With r2SCANh, we obtain for Zr2N2Po (P42/nmc) an enthalpy of formation of -1.57 eV/atom.
With DFT (r2SCAN), we obtain for WSi₂N₄ (P2₁/m) an enthalpy of formation of -0.94 eV/atom.
With DFT (r2SCAN), we obtain for NiAs-type CuSn an enthalpy of formation of 0.01 eV/atom.
Calculations on CsLaTh₂O₆ (P6₃/mmc) with hybrid DFT (HSE06) yield an enthalpy of formation of -3.41 eV/atom.
Calculations on Na₅WSbSe₈ (I4̄m2) with r2SCAN+rVV10 yield an enthalpy of formation of -0.82 eV/atom.
Calculations on ilmenite-type TlSbO₃ (R3̄) with r2SCAN+rVV10 yield an enthalpy of formation of -1.43 eV/atom.
Calculations on Ta11Ru6Hg2 (I4/mmm) with DFT (r2SCAN) yield an enthalpy of formation of -0.28 eV/atom.
Calculations on CsCuHfSe₃ (P2₁/m) with hybrid DFT (HSE06) yield an enthalpy of formation of -1.30 eV/atom.
With DFT (r2SCAN), we obtain for ordered Sc₀.₂₅Al₀.₇₅N (Pmn2₁) an enthalpy of formation of -1.66 eV/atom.
Calculations on K₈Mg₈RhBi₇ (P4mm) with r2SCAN+rVV10 yield an enthalpy of formation of -0.51 eV/atom.
Calculations on Hf2NbWC4 (Pmmn) with DFT (r2SCAN) yield an enthalpy of formation of -0.71 eV/atom.
With DFT (r2SCAN), we obtain for HfPt₂Zn (Fm3̄m) an enthalpy of formation of -0.92 eV/atom.
With DFT (r2SCAN), we obtain for ZrSiSb (I4/mmm) an enthalpy of formation of -0.58 eV/atom.
Calculations on ScAl₇P₈ (P3m1) with r2SCAN+rVV10 yield an enthalpy of formation of -0.74 eV/atom.
With HSE06+D3, we obtain for AgRe8Te8Se8Cl31 (P1) an enthalpy of formation of -0.65 eV/atom.
With DFT (r2SCAN), we obtain for IrPtSn₄ (P4/mmm) an enthalpy of formation of -0.40 eV/atom.
Calculations on Hf₂TaC₂Sb (P6₃/mmc) with DFT (r2SCAN) yield an enthalpy of formation of -0.78 eV/atom.
In experiments on HfTiO4 (orthorhombic alpha-PbO2 type, disordered, Pbcn), the formation enthalpy is -2034 kJ/mol (powder, 298 K, oxide-melt solution calorimetry with tabulated oxide enthalpies). With DFT (r2SCAN), we obtain for ordered Hf₀.₅Ti₀.₅O₂ (Cmmm) an enthalpy of formation of -3.50 eV/atom.
With r2SCAN+rVV10, we obtain for Ba₅Ru₂O₉I₂ (R3̄m) an enthalpy of formation of -2.29 eV/atom.
With DFT (r2SCAN), we obtain for WMo2C3 (P63/mmc) an enthalpy of formation of 0.02 eV/atom.
Calculations on TlInS₂-II with r2SCAN+rVV10 yield an enthalpy of formation of -0.71 eV/atom.
With DFT (r2SCAN), we obtain for RbY2Ti2TaO10 (P21/c) an enthalpy of formation of -3.38 eV/atom.
With r2SCAN+rVV10, we obtain for NaLaTi₃Bi₅ (C2/m) an enthalpy of formation of -0.52 eV/atom.
Calculations on FeIrO₄ (Cmmm) with DFT (r2SCAN) yield an enthalpy of formation of -1.19 eV/atom.